Simulation summary

| formula | space group | system | observed | method | remark | result |
|---|---|---|---|---|---|---|
| HfRh2Be | Fm-3m | - | - | r2SCAN | - | ρ_calc 11.53 g/cc; ΔE vs. competing phases 87 meV atom⁻¹; atomization energy per atom 6.08 eV per atom; D(E_F) 0.11 per eV per atom |
| CsNbB2O6 | Pmn2_1 | - | - | r2SCAN | without LO-TO splitting | highest optical phonon frequency at Γ 1525 cm-1 |
| RhAgH2 | R-3m | - | - | r2SCAN | - | resistivity ρ at 300 K 7.7 μΩ cm |
| Li2PdF4 | C2/m | - | - | r2SCAN | - | E_form -2.39 eV per atom |
| Rb2GaAlF6 | Fm-3m | - | - | r2SCAN, of the electrons alone, at long wavelengths | - | optical refractive index 1.549; refractive index anisotropy (Δn) 0.000 |
| ScBeC | P6_3/mmc | - | - | r2SCAN | - | ρ_calc 3.59 g/cc; ΔE vs. competing phases 26 meV atom⁻¹; atomization energy per atom 5.67 eV per atom; D(E_F) 0.36 per eV per atom |
| Sr2Pt | Fm-3m | - | - | r2SCAN, from the optical spectrum | - | ω_p,intra 1.60 eV |
| K3Ta(O2)4 | I-42m | compare: mixture | - | LDA | - | computed LDA band gap 3.43 eV |
| cubic LaTiO3 | Pm-3m | - | LaTiO3 (orthorhombic, Pnma): ordered moment 0.46 μB (for Ti); LaTiO3 (phase not stated): saturation moment per atom 0.0014 μB (4.2 K, weak ferromagnet) | r2SCAN | - | largest atom-resolved magnetic moment 0.16 Bohr magnetons; magnetic polarization J 0.06 T; magnitude of the spin polarization at the Fermi level 9 % |
| Rb2SiAs2 | Ibam | - | - | r2SCAN, of the electrons alone, at long wavelengths | - | refractive index anisotropy (Δn) 0.543; optical refractive index 2.342 |
| Pb2(BO3)F | P1 | - | - | r2SCAN | without LO-TO splitting | highest optical phonon frequency at Γ 1270 cm-1 |
| Na2GeTeO6 | R3 | temperature: 300 | - | Boltzmann equation in PET-MAD, on a structure that the potential relaxed and DFT didn't | - | MLIP-BTE ⟨κ_lat⟩ at 300 K 7.25 W/m·K; lattice thermal conductivity (LTC) along the highest-LTC direction, MLFF-based BTE, 300 K 9.39 W/m·K; Boltzmann-transport lattice thermal conductivity κ_l along the poorest-conducting direction at 300 K from a machine-learned force field 2.97 W/m·K; ratio of largest to smallest principal lattice thermal conductivity at 300 K from the phonon Boltzmann equation with a machine-learnt potential 3.16; Tr(κ_L)/3 of the isotope-pure crystal at 300 K from the phonon Boltzmann equation with an ML interatomic potential 7.33 W/m·K; phonon ⟨Γ/ω⟩ at 300 K (MLIP, BTE) 1.5 % |
| Sr3Tl2Ge | Cmcm | - | - | PBE | - | total magnetic moment per atom 0.00 μ_B/atom |
| Pb3Sb2Te6 | R-3m | - | - | r2SCAN+rVV10 | - | total magnetic moment per atom 0.00 μ_B/atom |
| Rb2NbVO6 | C2/m | - | - | PBEsol | - | total magnetic moment per atom 0.00 μ_B/atom |
| Cd2P3I | C2/c | - | Cd2P3I (Cc): band gap 1.83 eV | HSE06 | - | computed smallest direct band-gap energy E_g,dir 2.32 eV |
| Ba2CuO2F | R-3m | - | - | an independent-particle absorption spectrum (r2SCAN, shifted to HSE06's gap) | - | refractive-index anisotropy at 589 nm 0.095; n(589 nm) 1.87; computed offset of the absorption edge above E_g 0.06 eV |
| Ti3Mo2Ga3H | P6_3/mcm | - | - | a learned potential, Reuss's bound at 300 K, on a structure that the potential relaxed and DFT didn't | - | MLFF Reuss bound on the bulk modulus at T = 300 K 155.4 GPa |
| MgMn2Sb2 | P-3m1 | - | - | r2SCAN | - | largest atom-resolved magnetic moment 4.20 Bohr magnetons |
| LiGaH4 | P2/c | - | - | r2SCAN+rVV10 | - | total magnetic moment per atom 0.00 μ_B/atom |
| Pb2SiSe4 | P2/c | - | - | r2SCAN | - | electron density-of-states effective mass 1.63 m₀; m*_e along the lightest axis 0.65 m₀; largest principal value of the conduction-band effective mass tensor 2.33 m₀; splitting between the lowest and next conduction bands at the conduction band minimum 0.59 eV; density of states effective mass of holes m_dh 1.32 m₀; hole effective mass in the lightest direction 0.13 m₀ |
| Pa4Co4InSn3 | P-43m | - | - | r2SCAN | - | r2SCAN resistivity of a square wire of width 8 nm at 300 K 148.8 μΩ cm |
| Na3Y(BO3)2 | P2_1/c | - | - | r2SCAN | - | total magnetic moment per atom 0.00 μ_B/atom |
| NaMo3Te9 | Cm | - | - | r2SCAN+rVV10 | - | majority-minus-minority spin polarisation of the current 0.0 %; rms electron velocity at the Fermi level 3.69 10⁵ m/s; ħω_p (minimum over directions) 0.91 eV; ρλ 61.8 10⁻¹⁶ Ω m²; resistivity × electron MFP, best axis 35.5 10⁻¹⁶ Ω m²; ρλ along the worst axis 143.4 10⁻¹⁶ Ω m² |